Calculated properties

At the r2SCAN+rVV10 level, (NH4)2ReI6 (space group Fm-3m) shows a largest atomic moment of 2.10 μB, a magnetisation of 0.00 T and a lead of parallel spins over the best other order of -26 meV per magnetic atom.
At the r2SCAN level, NaMn2AsSe (space group P3m1, trigonal) shows a largest atomic moment of 4.12 μB, a magnetisation of 0.00 T and a lead of parallel spins over the best other order of -288 meV per magnetic atom.
At the r2SCAN level, YMnCo4 (space group Cmmm, orthorhombic) shows a largest atomic moment of 3.48 μB, a magnetisation of 1.32 T, a size of the spin polarisation at Fermi level of 64 % and a lead of parallel spins over the best other order of 52 meV per magnetic atom.
At the r2SCAN+U+rVV10 level, NiInCl3 (space group P4/mbm, tetragonal) shows a largest atomic moment of 1.63 μB, a magnetisation of 0.00 T and a lead of parallel spins over the best other order of -132 meV per magnetic atom.
At the r2SCAN+U level, FeBrCl2 (space group C2/m, monoclinic) shows a largest atomic moment of 4.02 μB, a magnetisation of 0.00 T and a lead of parallel spins over the best other order of -4 meV per magnetic atom.
According to r2SCAN, Ba4Ta2WMoO12 (space group I41/amd, tetragonal) has a largest atomic moment of 1.47 μB and a magnetisation of 0.00 T.
At the r2SCAN+U level, Sr2CrWO6 double perovskite (space group I4/m, tetragonal) shows a largest atomic moment of 2.33 μB, a magnetisation of 0.00 T and a lead of parallel spins over the best other order of -55 meV per magnetic atom.
According to r2SCAN+rVV10, ThMn2BiN (space group Cmcm, orthorhombic) has a largest atomic moment of 3.94 μB, a magnetisation of 0.00 T and a size of the spin polarisation at Fermi level of 0.0 %.
At the r2SCAN level, Cu3Cl4 (space group P21/c, monoclinic) (remark: the magnetic order is undecided) shows a largest atomic moment of 0.34 μB, a magnetisation of 0.08 T, a size of the spin polarisation at Fermi level of 99 % and a lead of parallel spins over the best other order of 2 meV per magnetic atom.
At the r2SCAN+U level, CsMnF3 (space group P63/mmc) shows a largest atomic moment of 4.24 μB, a magnetisation of 0.00 T and a lead of parallel spins over the best other order of -24 meV per magnetic atom. When CsMnF3 (Pm-3m) is measured, the ordered moment is 4.77 μB (for Mn, 10 K, neutron powder diffraction).
According to r2SCAN, Gd4C2H2Se (space group P63/mmc) (remark: the magnetic order is undecided) has a largest atomic moment of 6.95 μB, a magnetisation of 0.00 T and a lead of parallel spins over the best other order of 0.0 meV per magnetic atom.
At the PBE level, Gd4TiO4Se4 (space group C2/m, monoclinic) shows a largest atomic moment of 6.77 μB and a magnetisation of 0.00 T.
At the r2SCAN+U level, LiZnNiF6 (space group Cmmm, orthorhombic) shows a largest atomic moment of 1.00 μB, a magnetisation of 0.00 T and a lead of parallel spins over the best other order of -2.4 meV per magnetic atom.
At the r2SCAN+U level, AgNiMn3O8 (space group R-3m, rhombohedral) shows a largest atomic moment of 2.70 μB, a magnetisation of 0.73 T, a size of the spin polarisation at Fermi level of 100 % and a lead of parallel spins over the best other order of 7 meV per magnetic atom.
According to PBE, FeF4 (space group Im-3, cubic) has a largest atomic moment of 2.89 μB, a magnetisation of 0.58 T and a lead of parallel spins over the best other order of 0.9 meV per magnetic atom.
At the PBE level, Cs2CrCl4 (space group I41md) shows a largest atomic moment of 3.35 μB, a magnetisation of 0.19 T and a lead of parallel spins over the best other order of 3 meV per magnetic atom.